First-principles data

IO₄Rb in No. 216, external pressure of 1.5 GPa by AM05 → computed band gap E_g 1.74 eV
CO₄Si in No. 65, external pressure of 4 GPa by GW (G0W0 from PBE) → computed band gap E_g 3.88 eV
GeLi₄O₁₀SiTi₂ in No. 115, ε_biax = +3.6% in the (001) plane by mBJ → computed band gap E_g 4.46 eV
Al₂GaN₃ in No. 8 by HSE06@PBE → computed band gap E_g 4.71 eV; vs experimental value: Al2GaN3 (alloy, P63mc): band gap = 4.87 eV (film, optical transmittance and reflectance)
ordered CuI₀.₂₅Cl₀.₇₅ in No. 215, ε_biax = -2% in the (111) plane by GFN1-xTB (tight binding) → computed band gap E_g 1.81 eV
ordered In₀.₅Al₀.₅N in No. 156 by DFT (PBE) → computed band gap E_g 0.98 eV; vs experimental value: In0.5Al0.5N (alloy, wurtzite, P63mc): optical gap = 2.56 eV (film, sputtered on sapphire, degenerate n-type 10^20-10^21 cm-3, Burstein-Moss shifted)
BeSe₂Zn in No. 156 by GW (G0W0 from PBE) → computed band gap E_g 3.31 eV
marcasite-type ruthenium diarsenide, uniaxial strain ε = -1.5% along [010] by HSE06+D3(BJ)-ATM → computed band gap E_g 0.89 eV; vs experimental value: unstrained RuAs2 (Pnnm): band gap = 0.8 eV (powder, 300 K, optical reflectance)
GeO₆Te₂ in No. 14, uniaxial strain ε = +1% along [001] by PBE0@PBE → computed band gap E_g 5.87 eV
nonacobalt octasulfide (Co₉S₈) in No. 225, ε_biax = -0.75% in the (110) plane by r2SCAN meta-GGA → computed band gap E_g 0.00 eV; vs experimental value: unstrained Co9S8 (Fm-3m): band gap = 0 eV (metallic, no gap)
ordered Mg₀.₇₅Hg₀.₂₅Te in No. 160 by DFT (PBE) → computed band gap E_g 0.67 eV
KScTi2O6 in P4/mmm by r2SCAN meta-GGA → computed band gap E_g 1.80 eV